DFT results

* CdTe2O5 (space group C2/c): SevenNet-l3i5+D3(BJ) (machine-learned potential) VRH shear modulus G 19.06 GPa, Hill Young's modulus EH 51.02 GPa, isotropic Poisson ratio (VRH) 0.339, aggregate compressional wave velocity VP 3.664 km s⁻¹, transverse wave speed cT in a polycrystalline solid 1.810 km s⁻¹, Debye temperature from elastic constants 240.2 K
* Li3N (space group P6/mmm): DFT-HSE06 volumetric mass density 1.343 g/cc, mean nearest-neighbor separation 1.999 angstrom, cell length a 3.597 angstrom, c-axis lattice parameter 3.845 angstrom, minimum Li–neighbor distance d_min 1.922 angstrom [experiment: density 1.28 g/cm³, a = 3.652, c = 3.87 Å (hexagonal alpha-Li3N, X-ray diffraction)]
* SiSn (space group F-43m), (111) plane strained biaxially by +0.75%: evGW0@r2SCAN calculated direct gap Eg,dir 1.278 eV
* SnCuPd2 (space group P4/mmm), at 6 GPa: vdW-DF3-opt1 calculated E_gap 0.0 eV
* HfBaAs2O8 (space group P-3m1): DFT-r2SCAN volumetric mass density 5.075 g/cc, mean nearest-neighbor separation 1.813 angstrom, cell length a 5.489 angstrom, c-axis lattice parameter 7.444 angstrom, average As-site bond length (4 nearest neighbors) 1.686 angstrom
* SnGe3S4 (space group Pmmm), at 1 GPa: DFT-r2SCAN volume per atom 21 Å^3/atom
* MoNbSe4 (space group Pmmn): HSE06+D3(BJ) (remark: doubtful: it includes the strain energy of another functional's geometry) E_f -0.8 eV per atom
* NiBeMg5S8 (space group Immm): PBEsol+DMFT largest paramagnetic-state d-shell local moment at long times 0.000 Bohr magnetons, largest instantaneous d-shell magnetic moment 1.046 Bohr magnetons
* Al3Ga2PAs4 (space group Imm2): GW (G₀W₀@r2SCAN) calculated direct gap Eg,dir 2.140 eV
* Fe2La2O3S2 (space group I4/mmm), -1.2% [110] uniaxial strain: DFT-PBEsol calculated E_gap 0.0 eV
* Br3F (space group Cmc2_1): DFT (LDA) wavenumber of the lowest-lying optical phonon at the Brillouin zone centre (negative if imaginary) 10.99 cm^-1
* BaSbH (space group P1): SevenNet-0 (machine-learned potential) compression modulus 27 GPa
* W3TaS7Te (space group P3m1): optB86b-vdW volume per atom 19 Å^3/atom
* Pd6PbSb (space group Cm): MACE-MPA-0 (machine-learned potential) E_f -0.3 eV per atom
* In2Pt12ZrHf (space group I4/mmm): AM05 (remark: doubtful: it includes the strain energy of another functional's geometry) E_f -0.8 eV per atom
* Al4CdAs2P2S (space group Pm), (001) plane strained biaxially by +0.75%: DFT-HSE06 calculated direct gap Eg,dir 2.377 eV, energy difference ΔE with respect to the unstrained lattice 1.213 meV atom⁻¹, average in-plane stress (σxx + σyy)/2 (tensile > 0) 1.217 GPa
* Co2CuIn (space group P4/mmm): SCAN density of states N(E) averaged over approximately EF ± 0.2 eV 0.482 states/eV per atom, electron spin polarization in an energy window around EF -36.36 %, maximum local spin moment 1.675 Bohr magnetons
* CoSmGe (space group P4/nmm): N12 density of states N(E) averaged over approximately EF ± 0.2 eV 2.591 states/eV per atom, electron spin polarization in an energy window around EF 71.15 %, maximum local spin moment 5.525 Bohr magnetons
* SnHgCuNaTe4 (space group I-4): SevenNet-0 (machine-learned potential) (remark: without LO-TO splitting) highest optical phonon frequency at Γ 158 cm^-1
* Sr2HfFeO6 (space group Fm-3m): DFT-PBEsol E_f -2.8 eV per atom
* InYZn (space group P-62m): r2SCAN+rVV10 density of states N(E) averaged over approximately EF ± 0.2 eV 0.361 states/eV per atom
* Fe2OsB3 (space group R32): PET-OMat-S (machine-learned potential) VRH shear modulus G 158.6 GPa, Hill Young's modulus EH 403.8 GPa, elastic stiffness constant C11 451.6 GPa, elastic stiffness constant C12 184.5 GPa, elastic stiffness constant C13 209.4 GPa, elastic stiffness constant C33 587.2 GPa
* V5ReRu4 (space group P4/mmm): DFT-HSE06 density of states N(E) averaged over approximately EF ± 0.2 eV 1.002 states/eV per atom
* In3Cu12Fe (space group P4/mmm), in the FePt12In3 lattice: DFT-r2SCAN total magnetic moment per atom 0.2 μB/atom
* Zr2Nb5 (space group I4/mmm): SevenNet-0 (machine-learned potential) (remark: without LO-TO splitting) highest optical phonon frequency at Γ 169 cm^-1
* ZnSbP (space group R3m): DFT-PBEsol density of states N(E) averaged over approximately EF ± 0.2 eV 0.288 states/eV per atom, average Fermi velocity 9.649 10⁵ m/s, VRH shear modulus G 27.78 GPa, Hill Young's modulus EH 74.11 GPa, elastic stiffness constant C11 103.9 GPa, elastic stiffness constant C12 55.70 GPa
* Al2In2PSb3 (space group P-4m2): PET-OMat-S (machine-learned potential) VRH shear modulus G 25.21 GPa, Hill Young's modulus EH 64.34 GPa, elastic stiffness constant C11 88.52 GPa, elastic stiffness constant C12 20.15 GPa, elastic stiffness constant C13 36.13 GPa, elastic stiffness constant C33 69.67 GPa
* Al4CoNi (space group P3m1): MS-B86bl electron spin polarization in an energy window around EF -11.72 %, maximum local spin moment 0.881 Bohr magnetons
* NiAuAg4 (space group P4/mmm): DFT-PBEsol E_f 0.4 eV per atom
* Zn5MgS4Te2 (space group R3): vdW-DF-cx directional harmonic mean hole mass ⟨1/mh*⟩⁻¹ 0.369 mₑ
* ZrGaAl2 (space group P4/mmm): vdW-DF2 wavenumber of the lowest-lying optical phonon at the Brillouin zone centre (negative if imaginary) 98.28 cm^-1
* Sn4Ge2S3Te3 (space group P3m1): DFT-r2SCAN E_f -0.2 eV per atom